First-principles data

YPdAs (space group P31m), neutral Pd vacancy, 27-atom cell | mBEEF | computed HOMO-LUMO energy gap ΔEHL 0.000 eV
NiPt₄Ti₅Ge₅ (space group Cm), neutral vacant titanium site (Va_Ti) (site 3 of 5), 45-atom cell, from the pure elements | PET-OMat-S (machine-learned potential) | formation enthalpy 3.8 eV
corundum-type vanadium sesquioxide, lead at the vanadium position (Pb_V), 1 in 16 | DFT (r2SCAN) | substitution energy E_sub 4.7 eV
Hf₄TeSe₃H₄I₄ (space group R3m) | HSE06+D3 | mixing enthalpy with respect to R3m HfTeHI and R3m HfSeHI 1.973 meV per atom
Cd₄Mg₂Se₃S₂Te (space group Cm) | PET-OMAD-S (machine-learned potential) | VRH shear modulus G 14.47 GPa | Hill-averaged Young's modulus 39.57 GPa | largest normal-mode wavenumber at the simulation cell's Brillouin-zone center 330.9 cm-1 | mixing enthalpy with respect to Cm Mg₂Cd₄Se₅Te and Cm Mg₂Cd₄S₅Te -3.233 meV per atom | Poisson's ratio (Hill) 0.367 | speed of sound (longitudinal, polycrystalline) 3.828 km s⁻¹
AuAg2In (space group I-4m2), Hg substituting for In, 1 in 8 | PET-OMAD-S (machine-learned potential) | substitution energy E_sub 0.3 eV
Ga₆Ta₁₀N (space group P3̄1m), cadmium at the gallium position (Cd_Ga), 1 in 12 | DFT (r2SCAN) | substitution energy E_sub 2.3 eV
ordered Cd₀.₆Zn₀.₄Te (space group I4̄m2) | HISS | computed minimum direct band gap 2.005 eV | hole effective mass (harmonic mean over directions) 0.259 m₀; vs experiment: Cd0.6Zn0.4Te (alloy, F-43m): band gap 1.84 eV (film, 4.5 K, exciton photoluminescence plus binding energy)
Ga₃CoZr₂, slab cut parallel to the (101̄0) plane, about 9 Å thick (on the ordered crystal's own axes) | DFT (LDA) | E_vac − EF 4.0 eV
TaCsSBr₄(100) (space group C2), 5.6 Å film | hybrid DFT (HSE06) (remark: doubtful: it includes the strain energy of another functional's geometry) | surface energy per unit area 0.0 J m⁻²
PbGeI₄ (space group C2/m), two-dimensional crystal, 2 layers | HISS+SOC | computed electronic band gap 2.6 eV
lithium oxide(001) (space group P4₂/mnm), 9.2 Å film | DFT (r2SCAN) | electron affinity 1.4 eV
Al₃B₂N₅ (space group R3m), neutral vacant aluminum site (Va_Al) (site 2 of 3), 40-atom cell, from the pure elements | WC (remark: doubtful: it includes the strain energy of another functional's geometry) | formation enthalpy 8.0 eV
Ge₃Si₆C (space group Imm2) | DFT (PBEsol) | electronic DOS in a window of about ±0.4 eV centered on the Fermi energy 0.097 states/eV per atom
InGa3P2Sb2 (space group P-4m2), Ge substituting for Ga (next to 4 Sb), 1 in 12 | r2SCAN+SOC | substitution energy E_sub 1.2 eV
PoSbBr (space group P3m1), two-dimensional crystal, 2 layers | DFT (LDA) (remark: doubtful) | ionization potential (IP) 6.7 eV